HSE06 predicts that PbSnMgTe3 [C2/c] (C2 order with 71% unlike pairs) has an average volume per atom of 31.0 A^3/atom.
EV93 predicts that Fe2Pt [Fd-3m] (FM configuration) has a DOS within ~0.2 eV of EF of 0.719 states/eV per atom and a largest single-site spin moment (m_max) of 2.522 μ_B.
GGA-PBEsol predicts that Zr2TiCo3Cu6 [Fmmm] (-1.6% biaxial strain in the (001) plane) has an average volume per atom of 12.6 A^3/atom.
r²SCAN gives ZrNbGe2 [P-6m2] (at 5 GPa) a lattice parameter a of 3.929 Å, a unit-cell edge length c of 5.540 Å, a crystal density of 7.384 g/cm³, a mean distance to the closest neighbouring atom of 2.638 Å and a mean distance d_avg of the 8 nearest atoms from the Ge site of 2.687 Å.
r²SCAN gives Ti2W7 [P-3m1] (+1.2% uniaxial strain along [1-100]) a mean lateral strain ε_lat of -0.430 %.
HSE06 gives Ba3SrTa2O9 [P-3m1] a calculated minimum direct band gap of 5.079 eV.
GGA-PBEsol gives CoNi2Cu2 [P-3m1] an average volume per atom of 10.8 A^3/atom.
OFR2 predicts that Co7Sn [Fm-3m] has a DOS spin polarization near EF of -65.47 % and a largest single-site spin moment (m_max) of 1.792 μ_B.
GGA-PBEsol predicts that ZnO [P3m1] (+1.2% uniaxial strain along [11-20]) has a calculated minimum direct band gap of 0.589 eV. Experimentally, unstrained ZnO (wurtzite, P63mc) has a band gap of 3.37 eV (bulk).
LDA gives TaFe3 [Fm-3m] a DOS within ~0.4 eV of EF of 0.750 states/eV per atom, a DOS spin polarization near EF of -19.62 % and a largest single-site spin moment (m_max) of 2.465 μ_B.
GGA-PBEsol gives MgSn3PbSe5 [Cm] (-0.5% strain applied along the [001] axis) an E_strained − E_unstrained of 0.101 meV per atom and an axial stress under uniaxial loading (tensile positive) of -0.224 GPa.
GGA-PBEsol predicts that LaAu [Pm-3m] has a crystal density of 10.89 g/cm³, a mean distance to the closest neighbouring atom of 3.216 Å, a lattice parameter a of 3.713 Å and a shortest Au–X distance (X any atom) of 3.216 Å.
optB88-vdW gives C14H18Ag2Cl4As2 [C2/m] (remark: doubtful: it includes the strain energy of another functional's geometry) a formation energy from the elements of -0.07 eV/atom.
PET-OMat-S (machine-learned potential) predicts that CuPt [Pmma] has an average volume per atom of 13.8 A^3/atom.
r²SCAN gives B19 TiPt (+3% strain applied along the [010] axis) an average volume per atom of 15.7 A^3/atom. Experiment gives unstrained TiPt (Pm-3m) a volume of 16.26 Å³/atom (diffraction).
mBEEF gives C6H6N2O2Te [P-1] a CBM effective mass of 2.37 m_0.
HSE06 predicts that wolframite-type magnesium tungsten oxide [P2/c] (-1.5% strain applied along the [010] axis) has a lattice parameter a of 4.714 Å, a unit-cell edge length b of 5.598 Å, a unit-cell edge length c of 4.944 Å, a crystal density of 6.927 g/cm³, a mean distance to the closest neighbouring atom of 1.871 Å and a shortest W–neighbor distance in the first coordination shell of 1.788 Å. As measured, MgWO4 (P2/c) has a = 4.689, b = 5.675, c = 4.929 Å (on the paper's own axes). As measured, unstrained MgWO4 (P2/c) has a density of 6.89 g/cm³.
rev-vdW-DF2 predicts that Nb3AsS6 [P21/m] has a DOS within ~0.4 eV of EF of 0.475 states/eV per atom.
GGA-PBEsol gives CaTiN2O8 [P-3] a formation energy from the elements of -1.31 eV/atom.
LDA predicts that Li2TaO3 [C2/c] (remark: doubtful: it includes the strain energy of another functional's geometry) has a formation energy from the elements of -2.75 eV/atom.
HSE06+D3(BJ) gives C10H10AuN2S8 [P-1] a formation energy from the elements of -0.01 eV/atom.
EAM (force field) predicts that PtPd3Co4 [I4/mmm] has an average volume per atom of 13.1 A^3/atom.
GGA-PBEsol gives Ga3AlBSb5 [R3m] ((0001) in-plane biaxial strain of +2%) an average volume per atom of 27.3 A^3/atom.
TASK predicts that copper cadmium tin selenide (Cu2CdSnSe4) [C2] has an optical reflectance for 589 nm light of 25.25 %, an index of refraction n for 589 nm light of 1.836, a 589 nm extinction coefficient of 1.335, an index of refraction n for 193 nm light of 1.732 and a 193 nm extinction coefficient of 1.814.